DFT results

With r2SCAN, we obtain for C substituting for N in ZrN (P63/mmc) (5.56% C) a lattice constant a of 3.193 Å, a lattice constant c of 5.493 Å, a mean distance from the doped site to its 6 nearest neighbours of 2.294 Å and a change in volume per atom of 0.464 %.
With PBEsol, we obtain for Pt substituting for Pd in MnFePdSi (F-43m) (12.5% Pt) a lattice constant a of 5.813 Å, a mean distance from the doped site to its 8 nearest neighbours of 2.525 Å and a change in volume per atom of 0.167 %.
With PBE, we obtain for ZrTaAlC (P-3m1) a lattice constant a of 3.208 Å and a lattice constant c of 14.24 Å.
With PBE, we obtain for marcasite-type RuAs2 (Pnnm) a lattice constant a of 5.487 Å, a lattice constant b of 6.240 Å and a lattice constant c of 3.009 Å. In experiments on it, a = 5.428, b = 6.183, c = 2.969 Å (diffraction, on the paper's own axes).
With PBEsol, we obtain for Ti2NbCN2 (Immm) a lattice constant a of 3.030 Å, a lattice constant b of 4.297 Å, a lattice constant c of 9.130 Å, a density of 6.388 g/cm³, a mean distance to the nearest neighbour of 2.130 Å and a shortest distance between two atoms of 2.125 Å.
With r2SCAN, we obtain for antimony at the silicon position (next to 1 Si and 3 Sn) in Sn3Si8Ge (P31m) (x_Sb = 12.5%) a lattice constant a of 7.126 Å, a lattice constant c of 6.779 Å, a mean distance from the doped site to its 4 nearest neighbours of 2.747 Å and a change in volume per atom of 4.856 %.
With PBEsol, we obtain for CaMgO4 (P21/c) a lattice constant a of 5.110 Å, a lattice constant b of 5.020 Å and a lattice constant c of 5.170 Å.
Calculations on CdHgSe2 (P3m1) with PBEsol yield a lattice constant a of 4.327 Å and a lattice constant c of 14.12 Å.
With PBE, we obtain for germanium at the aluminum position (site 1 of 2) in ScAl3 (P4/mmm) (doped with 16.7% germanium and biaxially strained by -1.5% in the (001) plane) a lattice constant a of 4.044 Å, a lattice constant c of 4.207 Å, a mean distance from the doped site to its 12 nearest neighbours of 2.898 Å and a change in volume per atom of 1.811 %.
With rev-vdW-DF2, we obtain for Fe substituting for Pt (site 2 of 3) in Pt3SeS5 (P3m1) (16.7% Fe) a lattice constant a of 3.578 Å, a lattice constant c of 14.83 Å, a mean distance from the doped site to its 6 nearest neighbours of 2.333 Å and a change in volume per atom of -1.536 %.
With PBEsol, we obtain for Cd5In3 (P3m1) a lattice constant a of 3.151 Å and a lattice constant c of 21.11 Å.
With r2SCAN, we obtain for Ga4AsSb3 (Cm) a lattice constant a of 14.10 Å, a lattice constant b of 4.263 Å, a lattice constant c of 7.371 Å, a density of 5.475 g/cm³, a mean distance to the nearest neighbour of 2.557 Å and a β of the conventional cell of 100.1 °.
With PBE, we obtain for Y substituting for Sc in ScSbO4 (Cmmm) (1 in 4) a lattice constant a of 6.721 Å, a lattice constant b of 7.060 Å, a lattice constant c of 3.193 Å, a mean distance from the doped site to its 6 nearest neighbours of 2.222 Å and a change in volume per atom of 2.922 %.
Calculations on tungsten at the zirconium position in AlZr (P-6m2) (site fraction 1/18) with r2SCAN yield a lattice constant a of 3.058 Å, a lattice constant c of 4.861 Å, a mean distance from the doped site to its 12 nearest neighbours of 2.940 Å and a change in volume per atom of -1.144 %.
With PBE, we obtain for FePt2Ni (R3m) a lattice constant a of 2.705 Å, a lattice constant c of 26.17 Å, a density of 15.16 g/cm³, a mean distance to the nearest neighbour of 2.570 Å and a mean distance from Pt to its 12 nearest neighbours of 2.752 Å. Measurements on FePt2Ni (ferronickelplatinum, P4/mmm) find a density of 15.39 g/cm³.
With PBE, we obtain for lanthanum at the indium position (site 1 of 3) in ScIn3O6 (R3) (site fraction 1/9) a lattice constant a of 5.577 Å, a lattice constant c of 14.80 Å, a mean distance from the doped site to its 6 nearest neighbours of 2.425 Å and a change in volume per atom of 2.577 %.
Calculations on tantalum at the titanium position in TiAu2 (I4/mmm) (x_Ta = 20%) with PBEsol yield a lattice constant a of 3.420 Å, a lattice constant c of 8.487 Å, a mean distance from the doped site to its 10 nearest neighbours of 2.814 Å and a change in volume per atom of 0.718 %.
With r2SCAN, we obtain for alpha-Fe2O3 a lattice constant a of 5.093 Å and a lattice constant c of 13.77 Å. Experiment gives it a = 5.04, c = 13.76 Å (hematite).
Calculations on Cd2HgSeTe2 (Imm2) with PBE yield a lattice constant a of 4.583 Å, a lattice constant b of 4.604 Å and a lattice constant c of 19.50 Å.
Calculations on Sn4Si4C5Ge3 (Pm) with r2SCAN yield a lattice constant a of 6.364 Å, a lattice constant b of 3.533 Å and a lattice constant c of 12.09 Å.
With PBEsol, we obtain for aluminum at the zinc position (site 1 of 5) in MgZn5S3Se3 (P3m1) (site fraction 1/15) a lattice constant a of 3.950 Å, a lattice constant c of 19.28 Å, a mean distance from the doped site to its 4 nearest neighbours of 2.386 Å and a change in volume per atom of 1.586 %.
Calculations on Mg2CdZn2O5 (R3m) with PBEsol yield a lattice constant a of 3.281 Å and a lattice constant c of 40.70 Å.
Calculations on gold at the iron position in Ti2MnFe (P4/mmm) (+1.5% biaxial strain in the (001) plane, 1/8 doping) with PBE yield a lattice constant a of 3.012 Å, a lattice constant c of 5.949 Å, a mean distance from the doped site to its 8 nearest neighbours of 2.705 Å and a change in volume per atom of 0.867 %.
Calculations on Sb substituting for Pb (next to 3 S and 3 Se) in Pb3S2Se (P-3m1) (8.33% Sb) with PBEsol yield a lattice constant a of 4.241 Å, a lattice constant c of 10.18 Å, a mean distance from the doped site to its 6 nearest neighbours of 2.864 Å and a change in volume per atom of -0.518 %.
Calculations on scandium at the zirconium position (site 2 of 2) in HfZr3O8 (Pmm2) (site fraction 1/6) with PBE yield a lattice constant a of 3.624 Å, a lattice constant b of 7.267 Å, a lattice constant c of 5.238 Å, a mean distance from the doped site to its 4 nearest neighbours of 2.096 Å and a change in volume per atom of -0.106 %.
Calculations on PtSn4 (Ccce) with r2SCAN yield a lattice constant a of 6.482 Å, a lattice constant b of 11.51 Å, a lattice constant c of 6.431 Å, a density of 9.272 g/cm³, a mean distance to the nearest neighbour of 2.799 Å and a shortest distance between two atoms of 2.799 Å. Experiment gives it a = 6.419 Å (298 K, Bond X-ray diffractometry, on the paper's own axes).
With PBEsol, we obtain for mercury at the aluminum position (site 4 of 6) in GaAl6N7 (R3m) (x_Hg = 5.56%) a lattice constant a of 3.125 Å, a lattice constant c of 53.87 Å, a mean distance from the doped site to its 4 nearest neighbours of 2.212 Å and a change in volume per atom of 2.264 %.
With PBEsol, we obtain for CuPt-ordered Ga2AsSb a lattice constant a of 4.177 Å, a lattice constant c of 20.48 Å, a density of 5.411 g/cm³, a mean distance to the nearest neighbour of 2.513 Å and a shortest distance between two atoms of 2.464 Å.
With r²SCAN+D3(BJ), we obtain for As substituting for S (site 3 of 4) in Mo3ReS8 (Pmm2) (3.12% As) a lattice constant a of 3.172 Å, a lattice constant b of 12.33 Å, a lattice constant c of 5.495 Å, a mean distance from the doped site to its 3 nearest neighbours of 2.533 Å and a change in volume per atom of 0.556 %.
With r2SCAN, we obtain for InAlAs2 (P3m1) a lattice constant a of 4.151 Å, a lattice constant c of 6.848 Å, a density of 4.739 g/cm³, a mean distance to the nearest neighbour of 2.505 Å and a shortest distance between two atoms of 2.456 Å.
Calculations on CoNi3Si8 (P4/mmm) with LDA yield a lattice constant a of 3.772 Å and a lattice constant c of 10.56 Å.
Calculations on SiGe (Cmc2_1) (biaxially strained by +2.4% in the (10-10) plane) with PBEsol yield a lattice constant a of 4.007 Å, a lattice constant b of 6.708 Å and a lattice constant c of 6.618 Å.